Simulation summary

Formula & Symmetry & Case & Theory & Remark & Result & measured \\
\hline
rhombohedral Hf$_2$ZrCN & R3m & -1% biaxial strain in the (0001) plane & DFT (PBEsol) & - & density of states within about 0.2 eV of the Fermi energy 0.702 states/eV per atom; ΔE vs. the undeformed cell 3.200 meV/atom; average in-plane stress (tensile positive) -3.668 GPa & - \\
greenockite (cadmium sulfide) & - & -0.8% biaxial strain in the (0001) plane & DFT-LDA & - & mean atomic volume 24.2 Å³ per atom & unstrained CdS (P63mc): volume 25.12 Å³/atom (diffraction) \\
VAsP & Pnma & - & DFT (PBE) & - & net magnetic moment μ 0.00 μ_B/atom & - \\
trigonal ordered In$_{0.5}$Ga$_{0.5}$P & P3m1 & - & MACE-MPA-0 (machine-learned potential) & - & mean atomic volume 23.9 Å³ per atom & - \\
Bi4PO4Cl & C2/m & -3% biaxial strain in the (001) plane & DFT (PBE) & - & mean atomic volume 18.7 Å³ per atom & - \\
rhombohedral TiFeO$_3$ & R3c & +0.5% biaxial strain in the (0001) plane & MACE-MPA-0 (machine-learned potential) & - & mean atomic volume 11.1 Å³ per atom & unstrained TiFeO3 (R-3): volume 10.53 Å³/atom (diffraction) \\
orthorhombic MoNiCuAl & Pmmm & +0.5% biaxial strain in the (001) plane & DFT (PBEsol) & - & calculated band-gap energy 0.00 eV & - \\
hexagonal Fe$_3$Sn & P6$_3$/mmc & - & MACE-MPA-0 (machine-learned potential) & - & ΔH$_f$ 0.07 eV per atom & - \\
wurtzite copper(I) chloride & - & +1.6% uniaxial strain along [1-100] & RPBE & - & conduction-band effective mass 0.25 m0 & unstrained CuCl (phase not stated): electron mass 0.43 m_e (weighted average over directions) \\
orthorhombic W$_2$MoSi$_6$ & C222 & +2.4% biaxial strain in the (100) plane, other dimensions held & WC & - & calculated band-gap energy 0.00 eV & - \\
SnS2 & Imma & - & MACE-MPA-0 (machine-learned potential) & doubtful: it includes the strain energy of another functional's geometry & ΔE relative to I4/m 111.9 meV/atom & - \\
NiAg & R-3m & at 1.5 GPa & PET-OMat-S (machine-learned potential) & - & mean atomic volume 14.1 Å³ per atom & - \\
orthorhombic PbNi$_2$O$_3$ & Cmmm & - & r2SCAN meta-GGA & - & density of states within about 0.2 eV of the Fermi energy 0.387 states/eV per atom; near-E$_F$ spin polarization -32.91 %; maximum atom-resolved spin moment 0.582 μB & - \\
cubic Sc$_2$Os$_2$O$_7$ & Fd$\bar{3}$m & - & r2SCAN meta-GGA & - & density of states within about 0.4 eV of the Fermi energy 0.217 states/eV per atom; near-E$_F$ spin polarization -95.33 %; maximum atom-resolved spin moment 1.661 μB & - \\
hexagonal ordered Y$_5$Ge$_{1.5}$Si$_{1.5}$ & P$\bar{6}$2m & -0.75% uniaxial strain along [0001] & PET-OMAD-S (machine-learned potential) & - & mean atomic volume 24.0 Å³ per atom & - \\
cubic TaCd$_3$ & Pm$\bar{3}$m & +1% biaxial strain in the (001) plane, other dimensions held & SCAN & - & density of states within about 0.2 eV of the Fermi energy 0.352 states/eV per atom; average electron speed at the Fermi level 5.579 10⁵ m/s & - \\
Hf2Cd & I4/mmm & - & PET-OMat-S (machine-learned potential) & - & min. optical phonon freq. at Γ (imag. as negative) 79.48 cm⁻¹ & - \\
hexagonal LaRu$_3$As$_2$ & P6/mmm & +1.6% biaxial strain in the (0001) plane, other dimensions held & DFT (PBEsol) & - & density of states within about 0.2 eV of the Fermi energy 0.684 states/eV per atom; average in-plane stress (tensile positive) 5.580 GPa & - \\
trigonal Al$_6$PAs$_3$Sb$_2$ & P3m1 & - & MACE-MPA-0 (machine-learned potential) & - & elastic stiffness c44 43.57 GPa & - \\
A15 V3Pt & Pm-3n & - & DFT (PBEsol) & - & density of states within about 0.2 eV of the Fermi energy 1.345 states/eV per atom & - \\
Al2B3N4Sb & Cm & at 4.5 GPa & rev-vdW-DF2 & - & mass density 3.904 g/cm3; average nearest-neighbor distance 1.600 angstrom; average Sb-site bond length (2 nearest neighbors) 2.464 angstrom & - \\
hexagonal BeSc$_2$P$_2$S & P$\bar{6}$m2 & at 1.5 GPa & r2SCAN meta-GGA & - & mean atomic volume 20.9 Å³ per atom & - \\
rhombohedral CdInAlO$_4$ & R3m & - & DFT (PBE) & without LO-TO splitting & maximum zone-center phonon frequency (no LO-TO splitting) 649 cm⁻¹ & - \\
Ir4Mn3Al & Im-3m & - & optB88-vdW & - & mean atomic volume 13.9 Å³ per atom & - \\